Calculated properties

[HSE06@PBE] 2H-AlN: calculated Eg^dir = 5.538 eV [expt.: band gap = 6.2 eV (wurtzite, 300 K, direct)]
[PBE0+D3(BJ)-ATM] LuPO₄ (I4₁/amd, no. 141), at the lattice parameters of LaPO₄: calculated Eg^dir = 6.963 eV
[r²SCAN] rutile GeO2 (P42/mnm), -3% biaxial strain in the (001) plane: calculated Eg^dir = 2.777 eV [expt.: unstrained GeO2 (rutile, P42/mnm): optical gap = 5.35 eV (direct-allowed transition)]
[PBEsol] YScTa₂O₈ (P2, no. 3), +1.6% axial strain along [010] at fixed cross-section: calculated Eg^dir = 4.129 eV
[HSE06@PBE] GaP (R-3m), -1% biaxial strain in the (11-20) plane: calculated Eg^dir = 1.914 eV [expt.: unstrained GaP (F-43m): smallest direct gap = 2.9 eV (0 K)]
[LDA] monoclinic InSe: calculated Eg^dir = 0.937 eV [expt.: InSe (layered): smallest direct gap = 1.42 eV (optical)]
[AM05] ordered Mg₀.₅Zn₀.₅O (Pmn2₁, no. 31), +1.6% (001) biaxial strain: calculated Eg^dir = 2.005 eV [expt.: Mg0.5Zn0.5O (alloy, P63mc): band gap = 4.5 eV (film)]
[HSE06] GeBiSbTe₄ (R3m, no. 160), -1% (0001) biaxial strain: calculated Eg^dir = 0.441 eV [expt.: unstrained GeBiSbTe4 (trigonal, R-3m): band gap = 0.2 eV]